Sc$_3$HF$_2$Br$_3$I$_3$ [Cm] / SevenNet-l3i5+D3(BJ) (machine-learned potential) / bulk modulus: 27 GPa
InTlSe$_2$ [R3m] / DFT (r2SCAN) / volume: 27.1 Å³/atom; vs observed: InTlSe2 (I4/mcm): volume 27.77 Å³/atom (diffraction)
BaSrPt$_2$Ni$_2$ [Imm2] / PBEsol+DMFT / largest lasting moment of a d shell in the paramagnet: 0.149 μB / largest instantaneous moment of a d shell: 0.958 μB / mass enhancement of the quasiparticles: 1.444
Zn$_2$SnPbSb$_4$ [I$\bar{4}$], at 6 GPa / DFT (r2SCAN) / lowest optical phonon at the zone centre (negative if imaginary): 26.25 cm⁻¹
Au$_3$Pd$_2$In [P$\bar{6}$m2] / PBEsol+DMFT / largest lasting moment of a d shell in the paramagnet: 0.006 μB / largest instantaneous moment of a d shell: 0.632 μB / mass enhancement of the quasiparticles: 1.013
VPd [Pmma] / RPA@r2SCAN (remark: doubtful: it includes the strain energy of another functional's geometry) / formation energy: -0.24 eV/atom
Hf2VNbN4 [P3m1] / r2SCAN+rVV10 / volume: 10.6 Å³/atom
L10 AuCu, -1% uniaxial strain along [110] / EAM (force field) / volume: 14.4 Å³/atom; vs observed: unstrained AuCu (P4/mmm): volume 14.39 Å³/atom (diffraction)
Mg2Al [P63/mmc] / DFT (r2SCAN) / resistivity times mean free path, ρλ (along c): 8.069 10⁻¹⁶ Ω m²
MgPb$_2$S$_3$ [Immm] / B1WC / calculated band gap: 1.25 eV
B$_2$Al$_4$N$_5$P [P3m1] / revTPSS / density of states within about 0.4 eV of the Fermi level: 0.071 states/eV per atom
HfZr$_2$NiRu$_2$ [I4mm] / SevenNet-l3i5 (machine-learned potential) / bulk modulus: 174 GPa